Calculated properties

RbIF2 (Pa-3) by r2SCAN+rVV10 → atomic volume 24.7 Å^3/atom
NaPb2Sn (P4/mmm) by DFT (PBE) → atomic volume 29.2 Å^3/atom
KAsS2 (Pc) by rev-vdW-DF2 → atomic volume 28.6 Å^3/atom
PClO3 (P21) by vdW-DF3-opt2 → atomic volume 15.4 Å^3/atom
BaAlSiH (P3m1) by r2SCAN meta-GGA → atomic volume 21.2 Å^3/atom
ScZrP2 (R-3m) by r2SCAN meta-GGA → atomic volume 18.6 Å^3/atom
SiPCl (Pca21) by r2SCAN+D4 → atomic volume 23.0 Å^3/atom
BaCaNb4O8 (P21/m) by r2SCAN meta-GGA → atomic volume 13.4 Å^3/atom
ThPt3 (Pm-3m) by r2SCAN meta-GGA → atomic volume 18.8 Å^3/atom
RbPS2F2 (C2/c) by r2SCAN+rVV10 → atomic volume 23.2 Å^3/atom
cubic double perovskite Pb2ScTaO6 by r2SCAN+rVV10 → atomic volume 13.3 Å^3/atom
KIO2F2 (Pca21) by r2SCAN meta-GGA → atomic volume 17.5 Å^3/atom [experimental value: volume 17.53 Å³/atom (diffraction)]